First-principles data

## Ag<sub>2</sub>TaNbO<sub>6</sub> [R3, No. 146]
PBEsol results
volume: 12.0 Å³ per atom

## Ba2 La1 O6 Ru1 [R-3]
SevenNet-l3i5 (machine-learned potential) results
volume: 16.1 Å³ per atom
lab value: Ba2 La1 O6 Ru1 (P-1): volume = 15.59 Å³/atom (diffraction)

## L12 Pt3In [Pm-3m]
LAK results
volume: 17.0 Å³ per atom
lab value: volume = 15.86 Å³/atom (diffraction)

## ScInGa<sub>2</sub>O<sub>6</sub> [P-3m1, No. 164]
PBE results
volume: 11.8 Å³ per atom

## α-GeTe [R3m, No. 160], uniaxially strained by +2.4% along [0001]
PBEsol results
volume: 26.6 Å³ per atom
lab value: unstrained GeTe (Fm-3m): volume = 27.27 Å³/atom (diffraction)

## TiFeGe [Ima2, No. 46]
PBE results
volume: 13.8 Å³ per atom

## HfTe<sub>2</sub> [P-3m1, No. 164]
LDA results
volume: 27.4 Å³ per atom

## MoSn2 [P6222]
PET-MAD-S 1.6 (machine-learned potential) results
volume: 19.4 Å³ per atom

## Cs<sub>2</sub>CuInBr<sub>6</sub> [P4/mmm, No. 123]
SevenNet-l3i5 (machine-learned potential) results
volume: 33.7 Å³ per atom

## β-BiI [C2/m], +3% uniaxial strain along [100]
PBE+D3(BJ) results
volume: 40.1 Å³ per atom
lab value: unstrained BiI (C2/m): volume = 39.78 Å³/atom (diffraction)

## NaLiBi<sub>2</sub>Se<sub>4</sub> [P4mm, No. 99]
PET-OMat-S (machine-learned potential) results
volume: 27.1 Å³ per atom

## Th<sub>3</sub>Au<sub>4</sub> [R-3, No. 148]
PBEsol results
volume: 23.8 Å³ per atom

## Fe4Co3Pt [Im-3m]
r2SCAN+rVV10 results
volume: 12.1 Å³ per atom

## ScAlGaN3 [Cm]
LDA results
volume: 11.7 Å³ per atom

## BaSrTi<sub>2</sub>O<sub>6</sub> [Fm-3m, No. 225]
LDA results
volume: 11.9 Å³ per atom

## La<sub>2</sub>ScAlO<sub>6</sub> [R-3, No. 148]
SCAN results
volume: 12.0 Å³ per atom

## Na<sub>3</sub>F<sub>2</sub>Cl [Immm, No. 71], Imm2 ordering
r2SCAN results
volume: 15.6 Å³ per atom

## NiAuSi<sub>4</sub> [P4/mmm, No. 123], at p = 4.5 GPa
PBE results
volume: 15.3 Å³ per atom

## InGa2P2As [Imm2]
PET-MAD-S 1.6 (machine-learned potential) results
volume: 22.8 Å³ per atom

## YNi2Si2 [I4/mmm]
PBEsol results
volume: 14.6 Å³ per atom
lab value: volume = 14.97 Å³/atom (diffraction)

## cubic SrRuO<sub>3</sub> [Pm-3m, No. 221]
LDA results
remark: doubtful
volume: 11.6 Å³ per atom
lab value: SrRuO3 (Pnma): volume = 12.08 Å³/atom (diffraction)

## Li<sub>2</sub>ThN<sub>2</sub> [P-3, No. 147], at p = 3 GPa
r2SCAN+rVV10 results
volume: 12.6 Å³ per atom
lab value: Li2ThN2 (P-3) at ambient pressure: volume = 13.11 Å³/atom (diffraction)

## YF<sub>3</sub> [Pnma, No. 62], +1.5% (001) biaxial strain
PET-OMAD-S (machine-learned potential) results
remark: doubtful: it relaxed to a cell whose proportions differ from the given one's by over 8%
volume: 11.9 Å³ per atom
lab value: unstrained YF3 (Pnma): volume = 11.95 Å³/atom (diffraction)

## Ga<sub>2</sub>AlAs<sub>3</sub> [P3m1, No. 156]
LDA results
volume: 22.1 Å³ per atom